First-principles data

[GGA-PBEsol] ThPd [Pnma], biaxially strained by +1.5% in the (001) plane: atomic volume = 23.7 Å³ per atom; vs experiment: unstrained ThPd (Pnma): volume 24.25 Å³/atom (diffraction)
[SevenNet-0 (machine-learned potential)] PbGeSi2O8 [C2]: atomic volume = 16.1 Å³ per atom
[GGA-PBE] Mn12Ni9Tl2P6 [Fm-3m]: atomic volume = 11.8 Å³ per atom
[GGA-PBEsol] Ga2AlN3 [P6_3mc], biaxially strained by -1% in the (10-10) plane: atomic volume = 10.9 Å³ per atom
[r²SCAN] B2 NiAl [Pm-3m]: atomic volume = 11.7 Å³ per atom; vs experiment: volume 11.96 Å³/atom (diffraction)
[GGA-PBEsol] InGaAl4As6 [P3m1]: atomic volume = 23.7 Å³ per atom
[GGA-PBEsol] CuSn3 [C2/m], 2 GPa: atomic volume = 22.0 Å³ per atom
[PET-OMat-S (machine-learned potential)] hcp Sc [P63/mmc], at 3 GPa: atomic volume = 23.4 Å³ per atom; vs experiment: Sc (P63/mmc) at ambient pressure: volume 24.81 Å³/atom (diffraction)
[GGA-PBEsol] ordered Rb0.5K0.5Au [Fm-3m], 4 GPa: atomic volume = 26.5 Å³ per atom
[GGA-PBEsol] Ti2WGe6 [C222], +1.5% biaxial strain in the (001) plane: atomic volume = 15.6 Å³ per atom
[revPBE] ordered SrHf0.5Zr0.5O3 [Fm-3m]: atomic volume = 14.6 Å³ per atom
[GGA-PBE] SiO2 [C2], biaxially strained by +1.5% in the (001) plane: atomic volume = 17.8 Å³ per atom; vs experiment: unstrained SiO2 (P3221): volume 12.57 Å³/atom (diffraction)